Calculated properties

- wolframite-type MnMoO₄: r2SCANh formation enthalpy -2.17 eV atom⁻¹ [measured: MnMoO4 (monoclinic, C2/m): formation enthalpy = -1191.6 kJ/mol (298 K)]
- triclinic In₅SnSb₃Te in P1: Boltzmann equation in r2SCAN+rVV10 relative coherence contribution to the lattice thermal conductivity at 300 K (BTE, r2SCAN) 1.88 %, r2SCAN BTE mode-averaged phonon linewidth normalized by frequency at 300 K 1.42 %
- cubic UMn in Fd-3m, (210) slab: DFT-r2SCAN surface energy per unit area 2.11 J m⁻²
- orthorhombic CuZn₂InS₄ in Pmn2₁: DFT-r2SCAN clamped-ion dielectric permittivity ε(∞) 6.46, lowest Γ-point optical vibrational wavenumber 60 1/cm, highest optical phonon frequency for q → 0 including the nonanalytic term 349 1/cm, average polar-mode frequency ⟨ω⟩ 264 1/cm
- monoclinic Mg₄ZnO₅ in C2/m: Boltzmann equation in r2SCAN relative coherence contribution to the lattice thermal conductivity at 300 K (BTE, r2SCAN) 4.68 %, anisotropy factor κ_lat(max)/κ_lat(min) at T = 300 K from the BTE with the r2SCAN meta-GGA 1.80, r2SCAN BTE phonon thermal conductivity κph in the direction of poorest heat conduction at 300 K 11.35 W m-1 K-1, r2SCAN BTE mode-averaged phonon linewidth normalized by frequency at 300 K 1.41 %, κl,avg at T = 300 K (r²SCAN) 15.92 W m-1 K-1
- tetragonal ZnBeO₂ in I-42d: Boltzmann equation in r2SCAN relative coherence contribution to the lattice thermal conductivity at 300 K (BTE, r2SCAN) 1.14 %, anisotropy factor κ_lat(max)/κ_lat(min) at T = 300 K from the BTE with the r2SCAN meta-GGA 1.20, smallest principal value of the lattice thermal conductivity tensor at 300 K calculated with the r²SCAN functional 23.44 W m-1 K-1, r2SCAN BTE mode-averaged phonon linewidth normalized by frequency at 300 K 0.89 %, mean κ_lat at T = 300 K obtained by solving the phonon Boltzmann equation with r2SCAN force constants 26.59 W m-1 K-1
- monoclinic HfVO₄ in P2/c, temperature: 300: Boltzmann equation in the hybrid HSE06 (remark: without scattering by spins) directionally averaged HSE06 κL at 300 K 8.2 W m-1 K-1, HSE06 Boltzmann-transport lattice thermal conductivity κl along the poorest-conducting direction at 300 K 6.05 W m-1 K-1, lattice thermal conductivity anisotropy ratio κ_max/κ_min at 300 K (BTE, HSE06) 1.58
- cubic ZnTe in F-43m, temperature: 300: Boltzmann equation in PET-MAD, on a structure that the potential relaxed and DFT didn't off-diagonal fraction κOD/κL at 300 K (phonon Boltzmann transport, MLFF) 0.99 %, τ_4ph⁻¹/τ_tot⁻¹ for heat-carrying phonons at T = 300 K (machine-learned potential, Boltzmann equation) 23.6 %, Λ50 at 300 K (phonon BTE, MLIP) 766.5 nm, a-axis lattice thermal conductivity at 300 K (BTE, machine-learned potential) 28.28 W m-1 K-1, κph,b (300 K, MLIP + BTE) 28.28 W m-1 K-1, κL,c(300 K) from MLIP + phonon BTE 28.28 W m-1 K-1 [measured: thermal conductivity = 0.18 W/(cm K) (300 K, lattice part), thermal conductivity = 0.18 W/(cm K) (cubic, 300 K)]
- orthorhombic GeSe₂ in Ibam: HSE06+D3 net spin moment 0.00 μB per atom
- tetragonal HfZrC₂ in P4/mmm: DFT-r2SCAN formation enthalpy -1.04 eV atom⁻¹
- Y3GaS6 in Cmc21: TASK calculated min. direct gap minus Eg (TASK mGGA) 0.03 eV
- tetragonal Nb₄NiGe in I422, (112) slab, spin polarisation off: DFT-r2SCAN vacuum work function 4.01 eV
- tetragonal BaMg₂F₆ in P4/mmm: DFT-r2SCAN ion-clamped dielectric constant (r²SCAN) 2.05
- orthorhombic CuRuO₄ in Pnc2: vdW-DF-cx calculated bandgap 0.00 eV
- monoclinic LiCdGaS₃ in Cm: DFT-HSE06 calculated minimum direct band gap 2.88 eV, density 3.64 g/cm3, E_hull (compound itself excluded from the hull) 26 meV per atom
- orthorhombic Sc₂TeSe₂ in Immm: DFT-r2SCAN atomic volume 27.0 A^3/atom
- CaPd2Si in Pnma: DFT-r2SCAN elastic shear modulus 42 GPa, modulus of elasticity 111 GPa
- PbGeO3 in R-3: Meep, on r2SCAN with the gap of HSE06 zone efficiency of a planar lens at 365 nm 60.9 %
- cubic NiInSb in F-43m, (210) slab, spin polarisation off: DFT (LDA) vacuum work function 4.59 eV
- tetragonal UNi₈ in I4/mmm, (211) slab, spin polarisation off: DFT-r2SCAN surface energy per unit area 2.13 J m⁻²
- Ca3Al2O6 in I4/mmm: r2SCAN+rVV10 with independent particles and HSE06's gap, at long wavelengths long-wavelength birefringence in the independent-particle approximation 0.033, n(0) (IPA) 1.79 [measured: Ca3Al2O6 (cubic, Pa-3): refractive index = 1.71 (at 589 nm, light microscopy)]
- BeCdGe2As4 in I-4: DFT-r2SCAN formation enthalpy -0.16 eV atom⁻¹
- monoclinic Li₂Zn₃Ti₆O₁₆ in P2₁, (001) slab: DFT-r2SCAN surface energy per unit area 1.05 J m⁻²
- cubic Ga₄As₃P in P-43m: DFT-HSE06 calculated minimum direct band gap 1.67 eV [measured: Ga4As3P (alloy, F-43m): band gap = 1.72 eV (film, photoluminescence)]